DFT results

TaRhCo4 in F-43m; mBEEF; volume per atom: 12.0 Å3/atom
LuScSi in I4/mmm, -1% biaxial strain in the (001) plane; CHGNet 0.3.0 (machine-learned potential); volume per atom: 21.7 Å3/atom
HfSn4S8Se2 in P3m1; rev-vdW-DF2; volume per atom: 23.4 Å3/atom
karrooite (MgTi2O5) in Cmcm, +0.8% biaxial strain in the (010) plane; GFN1-xTB (tight binding); volume per atom: 10.0 Å3/atom; vs lab value: unstrained MgTi2O5 (Cmcm): volume 11.37 Å³/atom (diffraction)